First-principles data

Task: estimate the hybrid DFT (HSE06) result for MoMnGaC (P-3m1) (remark: doubtful).
Answer: E_f -0.03 eV per atom

Q: What does revTPSS give for In3GaP3Bi (Cm) (remark: doubtful: it includes the strain energy of another functional's geometry)?
A: The E_f is -0.04 eV per atom.

Task: estimate the r²SCAN+rVV10 result for TaPt2S2Se4 (P3m1).
Answer: E_f -0.63 eV per atom

Task: estimate the hybrid DFT (HSE06) result for ScFeO3 (P4mm).
Answer: net magnetization 0.00 μB/atom

Task: estimate the DFT (LDA) result for Mg2ZnBN3 (I4/mmm).
Answer: mean density of states in a window of roughly ±0.4 eV centred on EF 0.120 states/eV per atom

Q: What does DFT (PBEsol) give for Ba2Sr2Zn (I4/mmm) (uniaxial [100] strain of +1.5%)?
A: The mean density of states in a window of roughly ±0.2 eV centred on EF is 1.156 states/eV per atom, the strain energy per atom is 0.628 meV/atom and the uniaxial normal stress (compression negative) is 0.387 GPa.

Q: What does rev-vdW-DF2 give for As10Te3 (R-3m) (at 6 gigapascals) (remark: doubtful)?
A: The mean density of states in a window of roughly ±0.4 eV centred on EF is 0.243 states/eV per atom.

Task: estimate the DFT (r2SCAN) result for rock-salt lead telluride (Fm-3m) (+1.2% shear, axes [110] and [001]).
Answer: strain energy per atom 0.241 meV/atom and tangential stress 0.185 GPa

Task: estimate the DFT (PBEsol) result for KScBi2O6 (R3).
Answer: E_f -1.82 eV per atom

Q: What does DFT (r2SCAN) give for TiFe5 (F-43m) (remark: doubtful)?
A: The net magnetization is 1.93 μB/atom.

Q: What does SevenNet-0 (machine-learned potential) give for FePd2Ag (P4/mmm) (remark: doubtful: it relaxed to a cell whose proportions differ from the given one's by over 8%)?
A: The E_f is -0.09 eV per atom.

Task: estimate the hybrid DFT (HSE06) result for CuInSe2 (R-3m) (-1.5% biaxial strain in the (0001) plane).
Answer: calculated band gap Eg 0.00 eV
In experiments on unstrained CuInSe2 (chalcopyrite, I-42d), the band gap is 1.04 eV (300 K).

Q: What does r²SCAN+rVV10 give for MoReS4 (P-6m2)?
A: The atomic volume is 18.1 Å3/atom.

Task: estimate the DFT (LDA) result for Sb2Ga2SSe5 (P-3m1).
Answer: mean density of states in a window of roughly ±0.2 eV centred on EF 0.181 states/eV per atom

Task: estimate the DFT (PBEsol) result for YGa12 (Fm-3m).
Answer: atomic volume 22.6 Å3/atom

Task: estimate the MACE-MPA-0 (machine-learned potential) result for Au7Al3 (C2/m).
Answer: E_f -0.26 eV per atom

Q: What does PBEsol+DMFT give for Mn2FeSi (F-43m)?
A: The highest long-lived on-site d-electron moment in the paramagnetic (PM) phase is 2.337 μB and the largest instantaneous d-shell magnetic moment is 2.771 μB.

Task: estimate the DFT (r2SCAN) result for Ca2InSbO6 (R3).
Answer: density 5.341 g cm⁻³, mean NN distance 2.070 angstrom, unit cell dimension a 5.640 angstrom, c lattice constant 13.97 angstrom and ⟨dNN⟩ (Ca site, 6-fold coordination) 2.422 angstrom

Task: estimate the SCAN+rVV10 result for Ti4Te3SeH4I4 (R3m) (constrained to the Hf4Te3SeH4I4 lattice).
Answer: calculated lowest direct bandgap 1.262 eV

Task: estimate the PET-MAD-S 1.6 (machine-learned potential) result for Ti2VNi3 (R-3m) (uniaxial [1-100] strain of +1%).
Answer: atomic volume 12.9 Å3/atom

Q: What does SevenNet-l3i5+D3(BJ) (machine-learned potential) give for K4ThO4 (C2/m)?
A: The E_f is -2.18 eV per atom.

Task: estimate the DD-RSH-CAM result for HgSb2SeSCl2 (Cm) ((100) plane strained biaxially by +2%, remaining dimensions unchanged).
Answer: calculated lowest direct bandgap 2.307 eV

Q: What does hybrid DFT (HSE06) give for La2FeIr4Sn3 (P-4m2)?
A: The calculated band gap Eg is 0.00 eV.

Q: What does BLYP give for Ta6PtAl (Pm-3) (constrained to the V6PtAl lattice)?
A: The calculated band gap Eg is 0.00 eV.

Q: What does MGGAC give for Cr3WB4 (Pc) ((001) plane strained biaxially by -1.2%)?
A: The calculated band gap Eg is 0.00 eV.

Task: estimate the DFT (LDA) result for TeSe2 (P41212).
Answer: calculated lowest direct bandgap 0.755 eV

Task: estimate the DFT (PBEsol) result for FePt2Ni (P4/mmm).
Answer: unit cell dimension a 3.810 angstrom, c lattice constant 3.633 angstrom, density 15.89 g cm⁻³, mean NN distance 2.632 angstrom, shortest Fe nearest-neighbour distance 2.632 angstrom and first-shell Fe bond distance (max.) 2.694 angstrom
Experiment gives it a = 3.871, c = 3.635 Å (ferronickelplatinum) and a density of 15.39 g/cm³ (ferronickelplatinum).

Task: estimate the rVV10 result for Zr2Si (dizirconium silicide) (I4/mcm) (uniaxial [110] strain of +1.2%).
Answer: mean density of states in a window of roughly ±0.2 eV centred on EF 0.518 states/eV per atom

Q: What does r²SCAN50 give for In3GaAs4 (Amm2)?
A: The calculated lowest direct bandgap is 2.981 eV.
Experimentally, In0.75Ga0.25As (alloy, F-43m) has a band gap of 0.57 eV (12 K, band-to-band photoluminescence peak).

Task: estimate the r²SCAN+D3(BJ) result for C7H7NO3Te (P-1).
Answer: atomic volume 10.6 Å3/atom

Q: What does DFT (r2SCAN) give for BaBi2O6 (P-31m) (at 7.5 gigapascals)?
A: The calculated lowest direct bandgap is 2.010 eV.
Experimentally, BaBi2O6 (P-31m) at ambient pressure has an optical gap of 1.93 eV (diffuse reflectance).

Q: What does hybrid DFT (HSE06) give for Cu3Al3SiSe8 (P-4)?
A: The calculated lowest direct bandgap is 2.625 eV.